DFT results

La2 Lu1 O9 Sc3 (P3m1) by SevenNet-0 (machine-learned potential) → volume 13.2 Å³/atom
Fe1 Ir2 Mo1 (Pmmm) by r2SCAN (remark: not the ground state) → volume 14.1 Å³/atom
Nb1 W4 (I4/m) by r2SCAN → density 16.92 g/cm³, mean distance to the nearest neighbour 2.752 Å, lattice constant a 7.142 Å, lattice constant c 3.186 Å, mean distance from the Nb site to its 8 nearest neighbours 2.780 Å
PtO2F (C2221) by PBEsol → lowest optical phonon at the zone centre (negative if imaginary) 77.16 cm⁻¹
α-CO (P2_13) by r2SCAN+D3(BJ) → bulk modulus 4 GPa; vs expt.: CO (P63/mmc): bulk modulus = 1.338 GPa (single crystal, 67.6 K, adiabatic)
Sr4Sb2S (I4/mmm) by HSE06 → theoretical band gap 1.46 eV
CoPd (R-3m), at 9 GPa by PBEsol → net moment 1.04 μB/atom; vs expt.: CoPd (Fm-3m) at ambient pressure: saturation moment per atom = 1.16 μB (extrapolated to 0 K and infinite field, magnetic induction)
Sb2Ga3As5 (Imm2) by PET-OMat-S+D3(BJ) (machine-learned potential) → energy of formation -0.07 eV/atom
In5AuAlN7 (R3m) by PBEsol → volume 11.9 Å³/atom
C1 Se2 (P4_2/mnm), pressure: 4 GPa by SOGGA11-X → theoretical smallest direct gap 3.999 eV
Al1 In2 N4 Sc1 (P4/mmm) by r2SCAN → lattice constant a 4.505 Å, lattice constant c 4.523 Å, density 6.469 g/cm³, mean distance to the nearest neighbour 2.253 Å
CoV (Pm-3m), +1% uniaxial strain along [110], other dimensions held by PBEsol → orbital moment of the most magnetic element 0.038 μB, energy relative to the unstrained cell 1.062 meV/atom, uniaxial stress, positive in tension 3.256 GPa
B2 FeCo (Pm-3m) by r2SCAN+rVV10 → density of states within about 0.4 eV of the Fermi level 0.426 states/eV per atom, spin polarisation near the Fermi level -37.93 %, largest spin moment on one atom 3.089 μB; vs expt.: ordered moment = 2.9 μB (for Fe, ordered alloy, neutron diffraction and magnetometer)
C5 Nb2 Si3 (I-4m2) by TM → density of states within about 0.2 eV of the Fermi level 0.262 states/eV per atom
Be2 Pb3 S5 (C2/m) by HSE06 → density 5.888 g/cm³, mean distance to the nearest neighbour 2.330 Å, lattice constant a 11.06 Å, lattice constant b 5.969 Å, lattice constant c 8.675 Å, β of the conventional cell 128.0 °
Fe3 Hf2 Ni4 (C2/m) by PBEsol → density 11.34 g/cm³, mean distance to the nearest neighbour 2.422 Å, lattice constant a 4.586 Å, lattice constant b 8.046 Å, lattice constant c 6.260 Å, β of the conventional cell 105.8 °
Cu1 Sn1 Sr1 (P6_3/mmc) by LDA → density of states within about 0.2 eV of the Fermi level 0.862 states/eV per atom
ordered AlP0.5As0.5 (P-4m2) by HSE06 → energy relative to the I-42d order 3.769 meV/atom
Ti2Ag (I4/mmm), +0.75% uniaxial strain along [100] by EAM (force field) → volume 17.9 Å³/atom
TiFe4In (F-43m), +1.6% biaxial strain in the (111) plane by MACE-MPA-0 (machine-learned potential) → volume 13.9 Å³/atom
As4 S8 Si1 (F-43m), pressure: 4.5 GPa by HSE06 → theoretical smallest direct gap 2.398 eV, median energy of the optical transitions 4.464 eV
Fr1 Rb2 Ta1 Te4 (I-42m) by r2SCAN → energy of formation -0.97 eV/atom
Be1 Mg3 S2 Se2 (R3m) by r2SCAN → bulk modulus 61 GPa
TaCu5 (Cmmm) by r2SCAN → density of states within about 0.2 eV of the Fermi level 0.547 states/eV per atom, shear modulus (Hill average) 47.76 GPa, Young's modulus (Hill average) 131.2 GPa, Poisson's ratio (Hill average) 0.373, longitudinal speed of sound in a polycrystal 4.662 km/s, transverse speed of sound in a polycrystal 2.098 km/s
Cd1 I3 Na1 (R-3), (0001) in-plane biaxial strain of +1% by PET-OMat-S (machine-learned potential) → energy relative to the unstrained cell 0.676 meV/atom, mean in-plane stress, positive in tension 0.283 GPa
NiAs-type MgTe, +1% uniaxial deformation along [1-100], cell otherwise fixed by LDA → hole mass (harmonic mean over directions) 0.272 m_e, energy relative to the unstrained cell 0.662 meV/atom, uniaxial stress, positive in tension 0.825 GPa
Cu2 Ge1 S3 (Imm2), +1.5% biaxial strain parallel to (001), zero out-of-plane strain by r2SCAN → density of states within about 0.2 eV of the Fermi level 0.077 states/eV per atom
Mn1 Ni4 Pt1 Ru2 (P4/mmm), with the lattice vectors of MnFe2PtNi4 by PBEsol → mean distance to the nearest neighbour 2.508 Å, mean distance from the Ru site to its 12 nearest neighbours 2.531 Å
Hf1 Ir5 Sn4 (P4/mmm) by LDA (remark: doubtful) → density of states within about 0.2 eV of the Fermi level 0.649 states/eV per atom
Cu1 O8 Zn7 (P4/mmm), (110) in-plane biaxial strain of +2% by HSE06 (remark: doubtful) → theoretical band gap 0.89 eV
As1 Cd1 I1 (P2_1/m) by rVV10 → density of states within about 0.2 eV of the Fermi level 0.196 states/eV per atom
In2 Rh1 V5 (P-4m2) by PBEsol → reflectance at 589 nm 60.73 %, refractive index at 193 nm 1.133